Task: estimate the optB88-vdW result for Sn3GeS2Se6 (P3m1) (+2.4% uniaxial strain along [1-100]).
Answer: cell volume per atom 26 Å3/atom

Task: estimate the PBEsol result for CuPt<sub>4</sub>Ta<sub>3</sub> (Pmmm).
Answer: cell volume per atom 15 Å3/atom

Task: estimate the r2SCAN result for Mg3ZnTe4 (P-43m) (+1.5% biaxial strain in the (111) plane).
Answer: cell volume per atom 33 Å3/atom

Task: estimate the r2SCAN result for PtRu<sub>2</sub> (P-6m2).
Answer: cell volume per atom 14 Å3/atom

Q: What does r2SCAN give for Ti4RhPd (P4/mmm) (-1% biaxial strain in the (001) plane)?
A: The cell volume per atom is 15 Å3/atom.

Q: What does PBEsol give for SiC (silicon carbide) (P4<sub>2</sub>/mnm) (-0.8% biaxial strain parallel to (001))?
A: The cell volume per atom is 11 Å3/atom.
When unstrained SiC (R3m) is measured, the volume is 10.33 Å³/atom (diffraction).

Task: estimate the r2SCAN result for WTlLu<sub>5</sub>O<sub>12</sub> (P1).
Answer: cell volume per atom 13 Å3/atom

Task: estimate the MACE-MPA-0 (machine-learned potential) result for NiPt<sub>2</sub>Fe (C2/m).
Answer: cell volume per atom 14 Å3/atom

Q: What does CHGNet 0.3.0 (machine-learned potential) give for Si<sub>3</sub>C (Imm2) (-1.5% biaxial strain parallel to (001))?
A: The cell volume per atom is 14 Å3/atom.

Q: What does r2SCAN give for Pt<sub>3</sub>BaO<sub>6</sub> (Cmmm)?
A: The cell volume per atom is 13 Å3/atom.

Task: estimate the r2SCAN result for NaAsF<sub>6</sub> (sodium hexafluoroarsenate) (R-3).
Answer: cell volume per atom 13 Å3/atom

Task: estimate the PBEsol+D3 result for ordered KMgAs<sub>0.5</sub>Sb<sub>0.5</sub> (P4mm).
Answer: cell volume per atom 28 Å3/atom